Calculated properties

Q: What does PET-OMat-S (machine-learned potential) give for Cd1 Co6 Hf4 Mg3 (Pm, No. 6)?
A: The G_VRH is 41.01 GPa, the Young's modulus (Voigt–Reuss–Hill average) is 109.3 GPa, the polycrystalline Poisson's ratio ν (Hill average) is 0.333, the aggregate compressional wave velocity VP is 4.248 km/s, the S-wave velocity of the polycrystalline material is 2.126 km/s and the Debye temperature derived from elastic moduli is 279.6 K.

Task: estimate the PBEsol+D3(BJ) result for Ag6BiPS6 (R3).
Answer: direction-averaged hole mass mh (harmonic mean) 0.428 m_0

Task: estimate the hybrid DFT (HSE06) result for Bi1 Rb1 S1 Te1 (R3m, No. 160).
Answer: E_f -0.72 eV per atom

Task: estimate the PBEsol+DMFT result for Tl2MnSnTe4 (I-42m) (-2% biaxial strain in the (001) plane).
Answer: maximum long-time d-shell magnetic moment in the paramagnetic phase 4.799 Bohr magnetons and instantaneous d-shell moment (maximum over sites) 4.821 Bohr magnetons

Task: estimate the MS1 result for corundum-type Mg4Ta2O9.
Answer: calculated VBM–CBM gap 4.72 eV

Q: What does hybrid DFT (HSE06) give for Cs1 O2 Tm1 (R-3m, No. 166) (using the RbTmO2 cell parameters)?
A: The net magnetization is 0.50 Bohr magnetons per atom.

Task: estimate the DFT (PBEsol) result for CoVAl (I4mm).
Answer: density 6.246 g cm⁻³, mean NN distance 2.450 Å, lattice parameter along the a axis 2.745 Å, lattice parameter c 9.655 Å and mean bond length between the V site and its 14 nearest neighbours 2.697 Å

Task: estimate the DFT-LDA result for Al1 In2 O6 V1 (R3, No. 146) (remark: doubtful: it includes the strain energy of another functional's geometry).
Answer: E_f -2.39 eV per atom

Q: What does r2SCAN+D3(BJ) give for alpha-CO (P213)?
A: The median ħω of optical transitions is 10.90 eV.

Q: What does DFT (PBEsol) give for Co2 Ge2 Pd1 (P4/mbm, No. 127)?
A: The N(E) within ~0.2 eV of EF is 0.582 states/eV per atom.

Task: estimate the DFT (r2SCAN) result for Co8 Nb1 (I4/mmm, No. 139).
Answer: E_f 0.03 eV per atom

Q: What does revTPSS give for O8 Pb1 Sn3 (Pm, No. 6)?
A: The median ħω of optical transitions is 6.077 eV.

Task: estimate the DFT (PBEsol) result for H1 O1 Sc1 Se1 (P2_1/m, No. 11) (using the LuHOSe cell parameters).
Answer: compression modulus 47 GPa

Q: What does DFT-LDA give for C12H4Br4O2 (P2_1/c, No. 14) (4 GPa)?
A: The calculated VBM–CBM gap is 0.68 eV.

Task: estimate the RS-DDH result for Br1 C1 F3 (Cmc2_1, No. 36) (using the CClF3 cell parameters).
Answer: calculated lowest direct band-gap energy E_dir 9.189 eV

Task: estimate the MS-B86bl result for Nb3 Ni4 Ru5 (Pmmm, No. 47) (under biaxial strain of -3% in the (100) plane, other dimensions fixed).
Answer: N(E) within ~0.4 eV of EF 0.707 states/eV per atom

Q: What does DFT (r2SCAN) give for Al5 As4 B2 P3 (R3m, No. 160)?
A: The E_f is -0.35 eV per atom.

Q: What does r2SCAN+D3(BJ) give for Br1 H1 (Fm-3m, No. 225)?
A: The calculated VBM–CBM gap is 0.00 eV.

Q: What does hybrid DFT (HSE06) give for B1 N2 Sc1 (P-3m1, No. 164)?
A: The calculated lowest direct band-gap energy E_dir is 1.099 eV and the direction-averaged hole mass mh (harmonic mean) is 0.650 m_0.

Task: estimate the DD-r2SCANH result for C8H12O4 (P-1, No. 2).
Answer: calculated VBM–CBM gap 7.47 eV

Q: What does MACE-MPA-0 (machine-learned potential) give for Au1 Cu1 Ir1 Ni5 (Immm, No. 71)?
A: The compression modulus is 200 GPa.

Task: estimate the mBEEF result for Ag1 Lu1 S2 (I4_1md, No. 109).
Answer: calculated lowest direct band-gap energy E_dir 2.727 eV

Task: estimate the WC result for Al1 Ge1 Mn1 (I4mm, No. 107).
Answer: average volume per atom 12.9 Å^3/atom
Experiment gives Al1 Ge1 Mn1 (P4/nmm) a volume of 15.15 Å³/atom (diffraction).

Q: What does DFT (r2SCAN) give for Cd1 I3 (C2, No. 5)?
A: The onset energy of strong light absorption (abs. coeff. 10/μm) is 2.512 eV, the 589 nm reflectivity is 20.49 %, the refractive index n (λ = 589 nm) is 2.654, the refractive index n (λ = 193 nm) is 2.073 and the extinction coefficient κ (λ = 193 nm) is 0.878.